First-principles data

Compound	Symmetry	System	Method	Result	measured
AuZn5	P21/m	(001) surface, 11.3 Å film	GGA-PBEsol	surface energy 1.0 J/m2	-
SrMgH4	Cmc21	-	HSE	lattice constant a 3.948 Å; lattice constant b 13.53 Å; lattice constant c 5.579 Å; density 2.584 g/cm³; mean distance to the nearest neighbour 2.002 Å; shortest distance between two atoms 1.886 Å	a = 3.966, b = 13.685, c = 5.575 Å (295 K, neutron powder diffraction, on the paper's own axes)
Pd2AsTe	P21/c	-	r²SCAN	lattice constant a 8.227 Å; lattice constant b 6.565 Å; lattice constant c 5.886 Å	-
Np4SO3	Pm-3m	Ta atom occupying a Np lattice site (TaNp) (next to 4 O and 2 S), 6.25% Ta doping	GGA-PBEsol	lattice constant a 4.960 Å; mean distance from the doped site to its 6 nearest neighbours 2.537 Å; change in volume per atom -0.108 %	-